Al$_{2}$Cu$_{4}$HfSr (P$\bar{6}$m2), neutral hafnium-on-copper antisite defect (11-fold site), 32 atoms per supercell, pure elements as reference by PBEsol -> defect formation energy 1.82 eV
Ga2SSeTe (Cm), Cl substituting for Se, 1 in 6 by r²SCAN -> length of lattice vector a 12.74 angstrom, unit-cell parameter b 4.010 angstrom, lattice constant c 5.782 angstrom, avg. dopant–NN distance (2 neighbors) 2.386 angstrom, ΔV/V (per-atom volumes) 1.382 %
SnGeSTe (Pm), atomically thin sheet, 2-layer stack by rVV10 (remark: doubtful) -> valence band maximum below the vacuum level 5.06 eV
SnIn$_{5}$Au$_{3}$(0 1 0) surface (Imm2), 13.9 Å thick film by r²SCAN -> mean NN distance 2.835 angstrom, slab thickness between the outermost nuclei 12.09 angstrom, minimum atomic pair distance r$_{min}$ 2.784 angstrom
AlTl$_{2}$NaF$_{6}$(1 1 0) surface (Fm$\bar{3}$m), 11.7 Å thick film by HSE06 -> valence band maximum below the vacuum level 7.47 eV
Mg$_{2}$BaGe$_{2}$ (I4/mmm) by r2SCAN+SOC -> electronic DOS in a window of about ±0.2 eV centered on the Fermi energy 0.236 states/eV per atom
TaLaCa$_{2}$O$_{6}$ (R$\bar{3}$), neutral lanthanum-on-calcium antisite defect, 30-site supercell by TASK -> total spin magnetic moment of the cell 1 μ_B, max. atomic spin moment m$_{s}$ 0.639 μ_B
PbRaTeO$_{6}$(11$\bar{2}$0) surface (P312), 8.3 Å thick film by GAM -> valence band maximum below the vacuum level 6.63 eV
ZrScGe(0 0 1) surface (P4/nmm), 7.5 Å thick film by r²SCAN -> mean NN distance 2.897 angstrom, slab thickness between the outermost nuclei 5.079 angstrom, minimum atomic pair distance r$_{min}$ 2.878 angstrom
CoY$_{3}$Te(0 1 0) surface (P2$_{1}$/m), 3.9 Å thick film by HSE06 -> electronic DOS in a window of about ±0.2 eV centered on the Fermi energy 0.592 states/eV per atom
PtSn$_{2}$S$_{6}$ (C2/m) by rev-vdW-DF2 -> electron effective mass m* 0.47 mₑ
Sc$_{2}$AsS (R$\bar{3}$m), lanthanum atom occupying a scandium lattice site, substituted fraction x = 1/14 by AM05 -> electronic DOS in a window of about ±0.4 eV centered on the Fermi energy 0.405 states/eV per atom
GaCo$_{3}$, thin film exposing the (100) face, around 7 angstroms thick, outermost gallium swapped out for indium by PBEsol+DMFT -> maximum PM-phase persistent d-shell moment 1.232 μ_B, instantaneous d-shell moment (maximum over sites) 1.733 μ_B, quasiparticle mass enhancement factor m*/m$_{b}$ 2.697
Sn$_{6}$CuAu$_{2}$Ni$_{3}$ (P$\bar{3}$1m) by PBEsol -> V/N 18.7 Å3/atom
Al$_{3}$PdIr$_{2}$Zr$_{3}$ (P$\bar{6}$2m) by LAK -> ΔH$_{f}$ -0.97 eV atom⁻¹
Ga2Al3 (R-3m), (10-11) surface, 7.5 Å film by r²SCAN -> mean NN distance 2.636 angstrom, slab thickness between the outermost nuclei 6.891 angstrom, minimum atomic pair distance r$_{min}$ 2.589 angstrom
Zn2SiO4 (R-3) by MACE-MPA-0 (machine-learned potential) -> V/N 13.0 Å3/atom; vs measured: volume 12.52 Å³/atom (diffraction)
nickel tungstate (NiWO$_{4}$) (P2$_{1}$/c) by r²SCAN -> minimum atomic pair distance r$_{min}$ 1.864 angstrom
Co2CuAg4Al (P4mm) by MACE-MPA-0 (machine-learned potential) (remark: doubtful: the cell and its end members may not have kept one structure) -> mixing enthalpy with respect to Pmm2 Co$_{2}$Cu$_{5}$Al and Pmm2 Co$_{2}$Ag$_{5}$Al 45.99 meV per atom
Pt$_{4}$ScMgSi$_{2}$ (Amm2), neutral platinum vacancy (site 2 of 2), 24 atoms per supercell, pure elements as reference by r2SCAN+SOC (remark: doubtful: it includes the strain energy of another functional's geometry) -> defect formation energy 2.01 eV
InGa3Se4 (P63mc), Bi substituting for Se (site 4 of 4), 1 in 24 by rVV10 -> calculated occupied-unoccupied gap 0.000 eV
Ni$_{5}$Co$_{6}$Ir (Cmmm), copper atom occupying a cobalt lattice site (next to 4 Co, 2 Ir and 6 Ni), substituted fraction x = 1/18 by PET-OMat-S (machine-learned potential) -> substitution energy E$_{sub}$ 0.20 eV
CrAl12, (001) film, about 8 Å thick, with Zn for the outermost Al by PBEsol -> mean NN distance 2.598 angstrom, z$_{max}$ − z$_{min}$ of the atomic positions 6.068 angstrom, nearest-neighbor distance between a substituted site and the rest of the film 2.588 angstrom
Y$_2$MnGa$_3$ (P6$_3$/mmc, No. 194), (10-10) surface plane, film thickness 9.5 Å by MACE-MPA-0 (machine-learned potential) -> surface energy γ 1.09 J/m²